First-principles data

With r²SCAN+D3(BJ)-ATM+SOC, we obtain for a sheet of Hf2ZrSnS8 (C2/m) (1 layer) an electron band mass of 0.39 m₀.
With PBEsol, we obtain for a neutral B interstitial in MoSi (P4/nmm) (32-atom cell) a DOS near EF (about ±0.4 eV) of 0.368 states/eV per atom.
Calculations on a CdInSbS(112̄0) slab (R3m) (film 11.0 angstroms in thickness) with r²SCAN+SOC yield an ionization energy of 5.08 eV.
With PBEsol, we obtain for a KTiPSe₅(110) slab (C2/m) (film 13.5 angstroms in thickness) a surface energy per unit area of 0.33 J m⁻².
Calculations on Ag2GaAlO4 (I-4) with r2SCAN (remark: doubtful: the cell is unstable against strain in DFT) yield an arithmetic mean of the Voigt and Reuss shear moduli of 20.34 GPa, a VRH-averaged elastic modulus E of 57.81 GPa, a c11 of 157.0 GPa, a c12 of 122.5 GPa, a c13 of 107.5 GPa and a c33 of 127.7 GPa.
Calculations on cobalt(II) tellurite (CoTeO₃) (Pnma) with PBEsol (remark: not the ground state) yield a theoretical Eg of 0.00 eV.
Calculations on KScTl2I6 (R3) with HISS yield a theoretical largest gap near EF of 3.757 eV and a theoretical occupied-unoccupied gap of 3.757 eV.
Calculations on the (10-11) surface of Na3Bi (P-3c1) (10.3 Å film) with HSE06 yield a theoretical minimum direct band gap of 0.401 eV. As measured, Na3Bi (P63/mmc) has a band gap of 0.3 eV (film, 2 layers, 5 K, scanning tunnelling spectroscopy).
With r2SCAN, we obtain for a Pt₂Ni₃(101) slab (I4/mmm) (film 10.6 angstroms in thickness) a workfunction of 4.69 eV.
With PBEsol, we obtain for a (110) slab of CaCuBi (≈9 Å thick, Ca → Mg substitution at the outermost Ca sites) an ionization energy of 3.95 eV.
Calculations on Nb2PdS6 (C2/m) with r²SCAN+SOC yield a DOS near EF (about ±0.4 eV) of 0.138 states/eV per atom.
Calculations on antimony substituting for selenium (SbSe) (site 2 of 2) in W₃Se₂Te₄ (P3m1) (substitution level 1/8) with r2SCAN (remark: doubtful: it includes the strain energy of another functional's geometry) yield a substitutional energy of 1.95 eV.
With vdW-DF, we obtain for Ag₃SnSe₃ (R3̄) a DOS near EF (about ±0.4 eV) of 0.334 states/eV per atom.
Calculations on magnesium substituting for silver (MgAg) (next to 5 Ag and 7 Al) in Ag₄Al₅ (C2/m) (substitution level 1/12) with PBEsol (remark: doubtful) yield a substitutional energy of 0.07 eV.
With HSE06, we obtain for an AgCu₂Zn₃(110) slab (P4/mmm) (film 4.0 angstroms in thickness) a theoretical Eg of 0.00 eV.
With PBEsol+SOC, we obtain for a La₂FeCoO₆(112̄0) slab (R3̄) (film 5.4 angstroms in thickness) a magnetic moment per atom of 0.64 μB per atom.